At the DFT (PBEsol) level, Sr<sub>2</sub>PtH<sub>4</sub> in I4/mmm shows a formation enthalpy of -0.63 eV atom⁻¹.

At the SevenNet-l3i5 (machine-learned potential) level, K<sub>6</sub>O<sub>2</sub>Te in P-31m shows a cell volume per atom of 33.1 A^3/atom.

At the MS-PBEl level, BaZnGe<sub>3</sub> in I4mm shows a DOS within ~0.2 eV of E<sub>F</sub> of 0.303 states/eV per atom.

According to r2SCAN meta-GGA, cubic trizirconium tetranitride (-0.5% biaxial strain in the (110) plane) has a cell volume per atom of 11.0 A^3/atom. In the lab, unstrained Zr3N4 (I-43d) shows a volume of 10.94 Å³/atom (diffraction).

At the DFT (PBEsol) level, TaHfSi<sub>2</sub>P<sub>2</sub> in P4mm (on the lattice of TaNbSi2P2) shows a ρλ figure of merit for c-axis transport of 49.69 10⁻¹⁶ Ω m².

At the DFT-LDA level, Al6PAs4Sb in P3m1 shows a cell volume per atom of 23.2 A^3/atom.

According to HISS, α-tellurium(IV) oxide has a calculated minimum direct band gap of 4.819 eV. When TeO2 (P41212) is measured, the smallest direct gap is 3.79 eV (alpha-TeO2 (paratellurite), powder, diffuse reflectance spectroscopy).

According to r2SCAN meta-GGA, rock-salt calcium monoselenide has a compression modulus of 52 GPa. As measured, it has a bulk modulus of 49 GPa (rock-salt).

At the DFT (PBEsol) level, trigonal barium silicide in P-3m1 (at 0.5 GPa) shows a θ<sub>D</sub>^el of 345.7 K. In experiments on BaSi2 (Pnma) at ambient pressure, the Debye temperature is 260 K.

At the rVV10 level, Ti<sub>3</sub>SO<sub>5</sub> in P31m (remark: without LO-TO splitting) shows a top zone-centre optical mode of 599 cm-1.

At the DFT (PBEsol) level, MgRh<sub>2</sub>NiC in P4/mmm shows a formation enthalpy of -0.27 eV atom⁻¹.

According to PBEsol+DMFT, VRhSb in F-43m has a max. long-lived d moment (PM state) of 1.236 μ_B, a maximum instantaneous local moment of a d shell of 2.233 μ_B and a QP mass enhancement of 2.151.

According to DFT (PBEsol), NbMo<sub>2</sub>C<sub>2</sub> in R-3m has a compression modulus of 297 GPa.

According to DFT-LDA, chalcopyrite ZnGeSb<sub>2</sub> (+3% biaxial strain in the (001) plane) has a cell volume per atom of 28.1 A^3/atom.

According to PET-OMAD-S (machine-learned potential), Mg2AgInS4 in Cm has a cell volume per atom of 23.1 A^3/atom.

At the DFT (PBEsol) level, BaMgAuAg in R3m shows an electron-phonon resistivity at 300 K of 17.5 μΩ cm.

According to PET-MAD-S 1.6 (machine-learned potential), Al<sub>8</sub>NP<sub>7</sub> in P-4m2 (at 1.5 GPa) has a cell volume per atom of 18.6 A^3/atom.

At the DFT (PBEsol) level, Mg<sub>3</sub>ZnO<sub>4</sub> in P-43m shows a cell volume per atom of 11.9 A^3/atom.

At the DFT (PBEsol) level, CsBa<sub>2</sub>O<sub>6</sub>At in R-3 (on the lattice of RbBa2O6At) shows a lowest Γ-point phonon frequency excluding acoustic modes (imaginary reported as negative) of 70.44 cm-1, an ε<sub>∞</sub> (isotropic average) of 4.169, a directionally averaged long-wavelength refractive index of 2.042 and a n<sub>e</sub> − n<sub>o</sub> of -0.032.

According to r2SCAN meta-GGA, CdZn<sub>4</sub>Se<sub>2</sub>Te<sub>3</sub> in R3m (on the lattice of CdZn4S2Te3) has an average nearest-neighbor distance of 2.510 Å and an average Se-site bond length (4 nearest neighbors) of 2.520 Å.

At the PBEsol+D3 level, AgHg2GaTe4 in I-42m shows a cell volume per atom of 31.0 A^3/atom.

According to DFT (PBEsol), In<sub>3</sub>BN<sub>2</sub>P<sub>2</sub> in P-4m2 (-0.75% biaxial strain in the (001) plane) (remark: without LO-TO splitting) has a top zone-centre optical mode of 640 cm-1.

According to HSE06 hybrid DFT, YTiRh<sub>2</sub> in P4/mmm has a DOS within ~0.2 eV of E<sub>F</sub> of 0.501 states/eV per atom and a mean Fermi velocity ⟨v<sub>F</sub>⟩ of 4.389 10⁵ m/s.

According to r²SCAN+SOC, CdMgSSe in R3m has a cell volume per atom of 25.7 A^3/atom.